First-principles data

With DFT-r2SCAN, we obtain for a neutral Li interstitial in Ge2Si3 [R3m] (40-atom cell, Si-rich) (remark: doubtful: it includes the strain energy of another functional's geometry) a defect formation energy of 0.32 eV.

With DFT-PBEsol, we obtain for a (112̄0)-oriented surface of ordered MgS₀.₇₅Te₀.₂₅ [P3m1, #156] (10.4 Å film) an ionization potential of 5.54 eV.

With DFT-PBE, we obtain for Pd₂Ni₂AuIn₅ [Pm, #6] (remark: doubtful: it includes the strain energy of another functional's geometry) an energy of formation of -0.22 eV per atom.

Calculations on Ba_Cs in ordered Cs₀.₂₅K₀.₇₅Cl [C2/m, #12] (1 in 4) with PBE+D3(BJ) (remark: doubtful: it includes the strain energy of another functional's geometry) yield a substitution energy of 0.93 eV.

Calculations on ordered Rb₀.₂₅Na₀.₇₅F [Pm3̄m, #221] with AM05 yield a shear modulus (Hill average) of 22.94 GPa, a Young's modulus (Hill average) of 57.48 GPa, a highest zone-centre vibration of the computed cell of 337.2 cm⁻¹, a Poisson's ratio (Hill average) of 0.253, a longitudinal speed of sound in a polycrystal of 4.862 km/s and a transverse speed of sound in a polycrystal of 2.797 km/s.

With DFT-PBEsol, we obtain for the (010) surface of monoclinic NaOH [P21/m] (8.4 Å film) an ionization potential of 4.20 eV.

With DFT-PBE, we obtain for a (110)-oriented surface of NiFe [P4/mmm, #123] (6.9 Å film) a density of states within about 0.2 eV of the Fermi level of 1.174 states/eV per atom, a spin polarisation near the Fermi level of -69.38 % and a largest spin moment on one atom of 2.972 μB.

With DFT-r2SCAN, we obtain for a (112̄0)-oriented surface of hcp Re (4.1 Å film) (remark: doubtful: it includes the strain energy of another functional's geometry) a surface energy of 3.49 J/m².

Calculations on neutral V_Sn in CsRbSnCl₆ [F4̄3m, #216] (36-atom cell) with DFT-HSE06 yield a computed widest gap near the Fermi level of 2.418 eV and a computed gap between filled and empty levels of 2.418 eV.

In the lab, Na2CuF4 (P21/c) shows a = 3.267 Å (single crystal, single-crystal X-ray diffraction, on the paper's own axes). With DFT-PBEsol, we obtain for Na₂CuF₄ [P2₁/c, #14] a lattice constant a of 3.302 Å, a lattice constant b of 9.216 Å and a lattice constant c of 5.630 Å.

Calculations on Br_Se (site 4 of 4) in Pt₃S₂Se₄ [P3m1, #156] (6.25% Br) with r²SCAN+D3(BJ)-ATM (remark: doubtful: it relaxed to a cell whose proportions differ from the given one's by over 8%) yield a density of states within about 0.4 eV of the Fermi level of 0.165 states/eV per atom.

Experiment gives KTa0.5Nb0.5O3 (alloy) a band gap of 3.6 eV. With PBE0@PBE, we obtain for K2TaNbO6 [Imm2] a computed band gap of 4.66 eV.

Calculations on a (110)-oriented surface of rock-salt BaTe [Fm3̄m, #225] (14.7 Å film) with DFT-PBEsol yield a surface energy of 0.56 J/m².

Calculations on Mg₂Ge₂AsP₃ [C2, #5] with SevenNet-0 (machine-learned potential) yield a volume of 23.3 Å³ per atom.

With MACE-MPA-0 (machine-learned potential), we obtain for Cd substituting for Ga (site 1 of 3) in Ga3Sn [Cm] (1 in 24) a substitution energy of 0.14 eV.

With PET-OMat-S (machine-learned potential), we obtain for ordered In₀.₈₇₅Al₀.₁₂₅N [P4̄2m, #111] an energy of formation of -0.13 eV per atom.